Simulation summary

With DFT-PBE, we obtain for Mo1 N8 Nb7 [Pmmm, orthorhombic] a computed band gap of 0.00 eV. Calculations on Cl6 Cs1 Li1 Pb2 [P4/mmm, tetragonal] (under an applied pressure of 3 GPa) with rev-vdW-DF2 yield a computed Eg (direct) of 2.054 eV. With PBE+D3(BJ), we obtain for Al4 S2 Se1 Te1 [P3m1, trigonal] (remark: without LO-TO splitting) a top zone-centre optical mode of 467 1/cm. With PET-MAD-S 1.6 (machine-learned potential), we obtain for Pt3 Sb1 Sn1 Zn3 [Pmm2, orthorhombic] ((100) in-plane biaxial strain of -0.75%) (remark: doubtful: it relaxed to a cell whose proportions differ from the given one's by over 8%) an energy difference ΔE with respect to the unstrained lattice of 0.819 meV atom⁻¹ and a mean biaxial stress (tension positive) of -0.969 GPa. Calculations on O1 Se1 Zr1 [F4̄3m, cubic] with PBE0@PBE yield a computed band gap of 3.04 eV. With MACE-MPA-0 (machine-learned potential), we obtain for Co8 Ge1 Si7 [R3, rhombohedral] a ΔHf of -0.56 eV/atom. Calculations on Bi2 O2 Se1 [I4/mmm, tetragonal] (uniaxial strain ∥ [001]: -4.5%) with DFT-PBEsol yield an energy difference ΔE with respect to the unstrained lattice of 13.67 meV atom⁻¹ and a uniaxial stress σ (positive in tension) of -5.233 GPa. Calculations on As1 Fe2 [P4/nmm, tetragonal] with LAK yield a net magnetization of 0.00 μB/atom. Calculations on Cd4 S3 Te1 [P3m1, trigonal] with PBEsol+D3 yield a volume per atom of 25.9 Å3/atom. With GFN1-xTB (tight binding), we obtain for Ga3 O6 Sc1 [R3, rhombohedral] (remark: without LO-TO splitting) a top zone-centre optical mode of 591 1/cm. Calculations on Mn4GaAlP4 [C2/m] with DFT-PBE yield a ⟨d⟩ from the P site to its 2 NNs of 2.316 Å. With HSE06@PBE, we obtain for monoclinic HfO2 [P21/c] (+1% biaxial strain in the (001) plane) a computed Eg (direct) of 5.851 eV. In experiments on unstrained HfO2 (monoclinic, P21/c), the smallest direct gap is 5.61 eV (powder, 300 K, diffuse reflectance). Calculations on Ba1 Ca1 O6 Ti2 [Cmcm, orthorhombic] with rigid-ion Morse (force field) (remark: doubtful) yield a modulus of rigidity (Hill average) of 86.97 GPa, an E_VRH of 222.7 GPa, a Voigt-Reuss-Hill Poisson ratio ν_VRH of 0.280, a longitudinal sound speed in the polycrystalline material of 7.501 km/s, a vt (polycrystal) of 4.146 km/s and a Debye characteristic temperature from elastic data of 598.8 K. With DFT-r2SCAN, we obtain for MgY2O4 [I4/mmm] (at 2 GPa) a computed band gap of 3.62 eV. With MACE-MPA-0 (machine-learned potential), we obtain for NbW3AlN5 [P3m1] a ΔHf of -0.51 eV/atom. With optB88-vdW, we obtain for Pt1 S4 V1 [C2/m, monoclinic] a DOS within ~0.2 eV of EF of 0.363 states/eV per atom, a spin polarisation near the Fermi level of 75.12 % and a max. atomic spin moment ms of 1.139 μ_B.